- BiSb3SeTe5 (Cm): r²SCAN+rVV10 E_f -0.19 eV atom⁻¹
- B2PSb (R3m), +1% uniaxial strain along [0001]: DFT-LDA volume per atom 14.7 Å³ per atom
- Ba2N2Br (C2/c), -0.8% [100] uniaxial strain: HSE06 hybrid DFT mean density of states in a window of roughly ±0.2 eV centred on EF 0.158 states/eV per atom, E_strain 0.235 meV per atom, uniaxial stress σ (positive in tension) -0.373 GPa
- Ti2P2TeSe (Imm2): MS2 (remark: doubtful: it includes the strain energy of another functional's geometry) E_f -0.90 eV atom⁻¹
- PbSiO4 (I-4): r2SCAN meta-GGA calculated Eg^dir 2.795 eV
- Mg3VO4 (P2/c), biaxially strained by -1.2% in the (100) plane: PET-OMat-S (machine-learned potential) wavenumber of the lowest-lying optical phonon at the Brillouin zone centre (negative if imaginary) 234.9 cm-1
- PdSe2F (C222_1): HSE06 hybrid DFT calculated electronic band gap 0.00 eV
- K2SrCd2S4 (C2/m): N12-SX calculated electronic band gap 2.79 eV
- HfSn2 (Cmcm), biaxially strained by -1.5% in the (001) plane: MACE-MPA-0 (machine-learned potential) volume per atom 22.3 Å³ per atom
- ordered Mg0.75Zn0.25O (P4/nmm): r2SCAN meta-GGA E_f -2.67 eV atom⁻¹
- HfTi2 (P6/mmm): HISS (remark: without LO-TO splitting) highest-frequency Γ mode without LO–TO splitting 198 cm-1
- Al4AsSb3 (P-4m2), +2% uniaxial strain along [100]: DFT-LDA E_strain 2.855 meV per atom, uniaxial stress σ (positive in tension) 1.669 GPa
- TiZrSnS6 (Cm): TASK calculated Eg^dir 1.241 eV
- half-Heusler TiCoSb (F-43m), +1.5% biaxial strain in the (001) plane: DFT (PBEsol) hole effective mass (harmonic mean over directions) 0.758 m₀, E_strain 6.775 meV per atom, average in-plane normal stress (+ tensile, − compressive) 4.517 GPa [experimental value: unstrained TiCoSb (half-Heusler C1b, F-43m): hole mass = 1.9 m_e (single crystal, heavy holes, ARPES)]
- PtPbS2Se (C2/m): rVV10 mean density of states in a window of roughly ±0.2 eV centred on EF 0.095 states/eV per atom
- Sc2C3N6 (C2/m): r2SCAN meta-GGA volume per atom 11.0 Å³ per atom
- GaAl2PAs2 (I-4m2), -1% [001] uniaxial strain: GFN1-xTB (tight binding) volume per atom 22.1 Å³ per atom
- La2Pd3Ge (R-3m): PET-OMat-S (machine-learned potential) bulk modulus K 93 GPa
- MoCo (P4/mmm), +2% (001) biaxial strain, out-of-plane dimension fixed: BEEF-vdW wavenumber of the lowest-lying optical phonon at the Brillouin zone centre (negative if imaginary) 159.9 cm-1
- TiZn (P4/nmm), constrained to the TiAg lattice: r²SCAN+D3(BJ)-ATM (remark: doubtful) average electron speed at the Fermi level 2.820 10⁵ m/s
- C2Cl4S2 (P2_1/c), at p = 3 GPa: HSE06+D3(BJ) calculated electronic band gap 4.12 eV
- MoNi2 (P6/mmm): r²SCAN+rVV10 E_f -0.02 eV atom⁻¹
- CsBaSb (P4/nmm): PET-OMat-S+D3(BJ) (machine-learned potential) wavenumber of the lowest-lying optical phonon at the Brillouin zone centre (negative if imaginary) 27.82 cm-1
- In3VNi2Se6 (P-62m): DFT (PBEsol) E_f -0.24 eV atom⁻¹
- Ba2Au3Ga (Pmm2): PET-MAD-S 1.6 (machine-learned potential) volume per atom 28.3 Å³ per atom
- Al5P2Sb2As (P1): vdW-DF-C09 ΔH_mix relative to Al5P2As3 (C2) and Al5P2Sb3 (C2) 7.797 meV per atom
- InGaAlN3 (P63mc): PET-MAD-S 1.6 (machine-learned potential) C44 72.06 GPa, VRH Poisson's ratio 0.286, Vickers hardness predicted by an empirical model 13.44 GPa, polycrystalline longitudinal elastic wave velocity vl 7.236 km/s, aggregate shear-wave velocity VS 3.963 km/s, Debye temperature from elastic wave velocities 568.7 K
- Ca3GaO (Pm-3m), biaxially strained by -1.6% in the (001) plane: DFT-LDA (remark: without LO-TO splitting) highest-frequency Γ mode without LO–TO splitting 374 cm-1
- Li3Nb2VCo3Al3 (Imm2): revPBE0 aggregate shear-wave velocity VS 4.166 km/s, Debye temperature from elastic wave velocities 592.6 K
- AgHg2InS4 (Cm): GAM volume per atom 27.4 Å³ per atom
- BeZn2S2Se (P3m1): DFT (PBEsol) Debye temperature from elastic wave velocities 368.7 K
- Ti3Zn2Ga (P4/mmm), biaxially strained by -0.75% in the (001) plane: HISS mean density of states in a window of roughly ±0.2 eV centred on EF 0.611 states/eV per atom, E_strain 1.213 meV per atom, average in-plane normal stress (+ tensile, − compressive) -1.642 GPa